Calculated properties

hexagonal MoSeTe (P-6m2, no. 187), P-6m2-type order, 7% pairs of dissimilar atoms
functional: rev-vdW-DF2
effective mass of electrons: 0.64 m₀

AgBF4 (Cmcm), on the lattice of NaBF4
functional: DFT-PBE
effective mass of electrons: 0.61 m₀

BiAlO3 (R3m), +1.5% biaxial strain in the (0001) plane, other dimensions held
functional: revPBE
effective mass of electrons: 0.33 m₀

monoclinic Ge2SiN4 (P21/m, no. 11)
functional: PBE+D3(BJ)
effective mass of electrons: 0.36 m₀

monoclinic ordered Mg0.5Zn0.5SnO3 (Pm, no. 6), ε_[010] = +0.5%, uniaxial
functional: vdW-DF
effective mass of electrons: 0.18 m₀

Zn2GeSiN4 (Pc), +1% uniaxial strain along [001]
functional: DFT-PBEsol
effective mass of electrons: 0.25 m₀

SrSc2TiO6 (R3)
functional: LAK
remark: doubtful
effective mass of electrons: 4.91 m₀

trigonal Cs2HfF6 (P-3m1, no. 164)
functional: DFT (LDA)
effective mass of electrons: 0.83 m₀

monoclinic NaCaBO3 (C2/c, no. 15)
functional: LAK
effective mass of electrons: 0.52 m₀

monoclinic ordered Cs0.5K0.5GeBr3 (Pm, no. 6), -3% [100] uniaxial strain, lateral dimensions fixed
functional: rev-vdW-DF2
effective mass of electrons: 0.54 m₀

rhombohedral ordered ZnS0.6Te0.4 (R3m, no. 160)
functional: PBEsol+D3
effective mass of electrons: 0.11 m₀

rhombohedral Bi2O2Se (R3m, no. 160)
functional: rev-vdW-DF2
effective mass of electrons: 0.33 m₀
observed: Bi2O2Se (body-centred tetragonal, I4/mmm): electron mass 0.14 m_e (single crystal, in the basal plane, 10 K, ARPES)

trigonal SnSi5C6 (P3m1, no. 156), (0001) in-plane biaxial strain of -3%
functional: DFT-PBE
effective mass of electrons: 0.46 m₀

monoclinic YSc3AlN5 (Cm, no. 8)
functional: DFT (r2SCAN)
effective mass of electrons: 0.30 m₀

orthorhombic KScZr2O6 (Amm2, no. 38)
functional: DFT (r2SCAN)
effective mass of electrons: 1.64 m₀

orthorhombic HgPNI2 (Amm2, no. 38), under 2 GPa
functional: optB88-vdW
remark: doubtful: the k-points may have missed a band edge, or a crossing of bands
effective mass of electrons: 0.73 m₀